Formula  Space group  Case  Functional  Remark  Highest zone-center phonon frequency [cm⁻¹]  experiment
wurtzite BeO  P63mc  -1% uniaxial strain along [1-100]  GGA-PBEsol  without LO-TO splitting  876  unstrained BeO (bromellite, P63mc): highest zone-centre phonon 1097 cm⁻¹ (Raman)
HfSn2GeO8  C2/m  -  PET-OMAD-S (machine-learned potential)  without LO-TO splitting  757  -
ordered Cd0.75Zn0.25S0.75Se0.25  P3m1, trigonal  -  GGA-PBEsol  without LO-TO splitting  320  -
MgCd2Sn2Se5  R3m, rhombohedral  -  r2SCAN meta-GGA  without LO-TO splitting  248  -
Ba2ZnWO6  Fm-3m, cubic  +3.6% biaxial strain parallel to (110)  GGA-PBEsol  without LO-TO splitting  774  unstrained Ba2ZnWO6 (Fm-3m): highest zone-centre phonon 822 cm⁻¹ (powder, Raman)
Ca3AlN3  P4/mmm  -  SG4  without LO-TO splitting  947  -
Li2CdSnS4  I-42m, tetragonal  +3% biaxial strain parallel to (001)  r2SCAN meta-GGA  without LO-TO splitting  372  -
BaSrAlGe  Amm2, orthorhombic  -  GGA-PBEsol  without LO-TO splitting  261  -
ordered Sr0.5Ca0.5S  R-3m, rhombohedral  -  PET-OMat-S (machine-learned potential)  without LO-TO splitting  255  -
ScSbF6  C2/m, monoclinic  -  r2SCAN meta-GGA  without LO-TO splitting  580  -
Ag4S3O3  P1, triclinic  -  r2SCAN meta-GGA  without LO-TO splitting  521  -
PbO  Pnma  -3% biaxial strain in the (100) plane  r2SCAN+rVV10  without LO-TO splitting  528  -
NbPt2  Immm  +3% uniaxial strain along [010]  HISS  without LO-TO splitting  197  -
NiAuIn  Imma  +2% uniaxial strain along [010]  MACE-MPA-0 (machine-learned potential)  without LO-TO splitting  210  -
MoN2  P-6m2, hexagonal  under 5 GPa pressure  GGA-PBEsol  without LO-TO splitting  1128  -
Hf2CrN3  Immm, orthorhombic  -1.5% biaxial strain parallel to (001)  GGA-PBEsol  without LO-TO splitting  656  -